Simulation summary

According to r2SCANh, Bi2I4O13 (P2_12_12_1, orthorhombic) has a calculated VBM–CBM gap of 4.47 eV.
According to vdW-DF-cx, CeRhAs (Pnma, orthorhombic) has a mean atomic volume of 19.4 Å3/atom. Experiment gives CeRhAs (Pnma) a volume of 19.92 Å³/atom (diffraction).
At the optB88-vdW level, orthorhombic CrB shows a magnetic moment of 0.00 Bohr magnetons per atom.
According to revPBE+D3, hexagonal P4O10 (R3c, rhombohedral) has a mean atomic volume of 14.2 Å3/atom. In experiments on it, the volume is 14.48 Å³/atom (diffraction).
According to revPBE, alpha-Ti3SiC2 has a magnetic moment of 0.00 Bohr magnetons per atom.
According to AM05, YbB6 (Pm-3m, cubic) has a mean atomic volume of 9.8 Å3/atom.
According to vdW-DF3-opt2, antifluorite Na2S has an incompressibility of 30 GPa. In experiments on Na2S (Fm-3m), the bulk modulus is 49.4 GPa (antifluorite, isothermal, literature value used as model input).
According to HSE06+D3, Cd2SiO4 (Fddd, orthorhombic) has a calculated VBM–CBM gap of 3.32 eV.
According to PBE, BaMnF4 (Cmc21) has a mean atomic volume of 16.6 Å3/atom. Experiment gives BaMnF4 (Cmc21) a volume of 15.93 Å³/atom (255 K, diffraction).
According to vdW-DF-cx, CsTa3O6(SeO3)2 (P-3m1, trigonal) has a calculated Eg (direct) of 2.62 eV.
At the r²SCAN level, B33 ZrNi shows a mean atomic volume of 16.6 Å3/atom. When it is measured, the volume is 16.65 Å³/atom (diffraction).
At the LDA level, diamond (C) shows a lattice parameter a of 3.532 Å. Measurements on it find a = 3.567 Å (diamond, 300 K).